Task: estimate the r²SCAN result for orthorhombic Ta3O8 (#51).
Answer: average volume per atom 13.4 Å³ per atom
In the lab, Ta3O8 (Pmma) shows a volume of 13.02 Å³/atom (diffraction).

Task: estimate the r²SCAN result for tetragonal LiTb2CuO2Se2 (#115) (remark: 4f levels left out).
Answer: theoretical min. direct gap 2.35 eV

Task: estimate the r²SCAN+rVV10 shifted to the HSE06 gap result for SbSe2 (Cm).
Answer: refractive index for 589 nm light polarised at an angle of 17° to the a-axis 4.23, refractive index nb at 589 nm 4.62 and refractive index (589 nm, 29° from c) 5.09

Task: estimate the r²SCAN result for orthorhombic TiPdSi (#62).
Answer: interband ε2 at 3 eV 12 and interband ε2 at 5 eV 9.5

Q: What does r²SCAN give for Y3FeB7 (Cmcm)?
A: The logarithmic derivative of the magnetic moment with respect to volume is 3.32 and the bulk modulus of elasticity is 169 GPa.

Task: estimate the r²SCAN result for monoclinic Sc6C2O2N (#12).
Answer: unscreened Drude plasma frequency ħω_p 2.86 eV, smallest principal Drude plasma energy ħω_p 2.65 eV, lowest plasmon frequency 12.81 eV, solar-weighted absorptance of an optically thick sample 66 %, light transmittance τv of a 10 nm layer 49 % and width of the photon-energy range with hyperbolic dispersion 0.00 eV

Q: What does r²SCAN give for VCr2Si (P42/mmc)?
A: The interband ε2 at 0.5 eV is 45, the interband ε2 at 0.75 eV is 37, the interband ε2 at 1 eV is 52, the interband ε2 at 1.25 eV is 46, the interband ε2 at 1.5 eV is 47 and the interband ε2 at 2 eV is 39.

Task: estimate the r²SCAN+U result for Ba2BiPuO6 (C2/m).
Answer: number of electrons in occupied 5p states per Ba atom 5.9, occupied Ba 5p band center relative to the valence band maximum -11.61 eV, number of electrons in occupied 6s states per Bi atom 1.7, occupied Bi 6s band center relative to the valence band maximum -8.31 eV, number of electrons in occupied 6p states per Bi atom 1.3 and occupied Bi 6p band center relative to the valence band maximum -4.08 eV

Task: estimate the r²SCAN result for rhombohedral ordered Pt2Sn0.5Si0.5 (#166).
Answer: first-neighbor distance r(Pt–Si) 2.37 Å and first-neighbor distance r(Pt–Sn) 2.64 Å

Task: estimate the r²SCAN result for tetragonal Ca2NbPt3Si4 (#115).
Answer: stiffness matrix element C11 176 GPa, stiffness matrix element C12 101 GPa, stiffness matrix element C13 111 GPa, stiffness matrix element C33 195 GPa, stiffness matrix element C44 50.1 GPa and stiffness matrix element C66 48.6 GPa

Task: estimate the r²SCAN+rVV10 result for monoclinic RbPb3Cl7 (#12).
Answer: electron effective mass m* 0.57 m_e

Q: What does r²SCAN give for tetragonal Pr2Pd2In (#127)?
A: The optical reflectivity R at 450 nm is 48 %, the optical reflectivity R at 550 nm is 48 %, the optical reflectivity R at 633 nm is 49 % and the optical reflectivity R at 650 nm is 51 %.

Q: What does r²SCAN shifted to the HSE06 gap give for orthorhombic La3InS6 (#18)?
A: The static refractive index n(0) is 2.60, the high-frequency dielectric constant ε∞ is 6.77, the refractive index n (λ = 589 nm) is 2.82, the Δn (long-wavelength limit) is 0.045, the birefringence Δn at 589 nm is 0.081 and the energy at which direct absorption first reaches 1 per micrometre is 2.45 eV.

Task: estimate the r²SCAN result for tetragonal Sr2Ag5Zn2 (#123).
Answer: ħω_p 5.41 eV, square root of the mean-square Fermi velocity 8.32 ×10⁵ m/s, ρ0 × λ 14.7 ×10⁻¹⁶ Ω m², smallest principal plasma frequency 4.86 eV, largest intraband plasma frequency 5.67 eV and figure of merit ρλ along the optimal transport axis 13.7 ×10⁻¹⁶ Ω m²

Task: estimate the r²SCAN result for CsAlF4·2H2O (C2/c).
Answer: average Cs Bader charge 0.93 e, average Al Bader charge 2.63 e, average O Bader charge -1.37 e, average H Bader charge 0.67 e and average F Bader charge -0.88 e

Task: estimate the r²SCAN result for monoclinic Zr2Ir4Zn3 (#12).
Answer: interband ε2 at 0.5 eV 83, interband ε2 at 0.75 eV 67, interband ε2 at 1 eV 41, interband ε2 at 1.25 eV 27, interband ε2 at 1.5 eV 23 and interband ε2 at 2 eV 22

Q: What does r²SCAN give for Sc6CrGa2 (P-62m)?
A: The reflectance dip wavelength is 450 nm and the reflectivity at the dip wavelength is 39 %.

Q: What does r²SCAN give for hexagonal YCu3Zn2 (#191)?
A: The interband ε2 at 0.5 eV is 107, the interband ε2 at 0.75 eV is 54, the interband ε2 at 1 eV is 33, the interband ε2 at 1.25 eV is 21, the interband ε2 at 1.5 eV is 13 and the interband ε2 at 2 eV is 6.3.

Task: estimate the r²SCAN+rVV10 result for Ta2Sb5S12 (C2/m).
Answer: average Ta Bader charge 2.10 e, average Sb Bader charge 1.31 e and average S Bader charge -0.89 e

Q: What does r²SCAN give for cubic YPdAgAu (#216)?
A: The reflectance dip wavelength is 500 nm and the reflectivity at the dip wavelength is 31 %.

Q: What does r²SCAN give for tetragonal La2CuZn3Ge4 (#115)?
A: The La 5d PDOS at EF (states/eV/La atom) is 0.24, the La 4f PDOS at EF (states/eV/La atom) is 0.12, the Cu 3d PDOS at EF (states/eV/Cu atom) is 0.064, the Zn 3d PDOS at EF (states/eV/Zn atom) is 0.009, the Ge 4s PDOS at EF (states/eV/Ge atom) is 0.028 and the Ge 4p PDOS at EF (states/eV/Ge atom) is 0.22.

Task: estimate the r²SCAN+rVV10 result for recoil-free γ-ray resonance absorption by tin-119 in triclinic CoSn2F6·6H2O (#2).
Answer: Sn Mössbauer isomer shift with respect to CaSnO3 or SnO2 3.32 mm/s, Mössbauer quadrupole splitting of tin 2.17 mm/s, electric field gradient (EFG) Vzz at tin nuclei -26.2 ×10²¹ V/m² and EFG asymmetry parameter η at the Sn site 0.11

Task: estimate the r²SCAN+U result for monoclinic NaCo2F6 (#12).
Answer: magnetization M 0.78 μB/atom

Task: estimate the r²SCAN result for hexagonal Ti4C2BiAs (#187).
Answer: reflectance dip wavelength 410 nm and reflectivity at the dip wavelength 42 %